First-principles data

Compound, Symmetry, System, observed, Method, Remark, Result
Pd, Im-3m, -, Pd (Fm-3m): volume 14.71 Å³/atom (diffraction), MEAM (force field), -, atomic volume 14 Å³/atom
Li2PNbS6, R3, +1% uniaxial strain along [1-100], -, PBE+D3(BJ), -, atomic volume 20 Å³/atom
cubic PbTiO3, -, optimization started from an orthorhombic Pmmm cell, -, DFT-LDA, -, energy difference ΔE with respect to the Pm-3m phase 0.00 meV per atom
Sn2BiTaO6, Pmm2, -, -, rVV10, without LO-TO splitting, highest-frequency Γ mode without LO–TO splitting 812 1/cm
Al3FeCo2Ni2, No. 107, "under uniaxial strain of +1.6% in the [100] direction, other dimensions fixed", -, GGA-PBEsol, -, calculated energy gap 0.0 eV
Mn3Fe3Ga2, No. 12, "(010) biaxial strain, ε = +2.4%", -, GGA-PBEsol, -, magnetization M 1.2 Bohr magnetons per atom
WMoN2, No. 194, +2% strain applied along the [1-100] axis, -, SCAN, -, average DOS within approximately ±0.2 eV of the Fermi level 0.330 states/eV per atom
WTi2V2C5, No. 160, -, -, PET-MAD-S 1.6 (machine-learned potential), -, Hill-averaged shear modulus GH 170.5 GPa; Young's modulus (Voigt–Reuss–Hill average) 418.0 GPa; C11 470.4 GPa; C12 127.2 GPa; C13 160.6 GPa; C33 449.3 GPa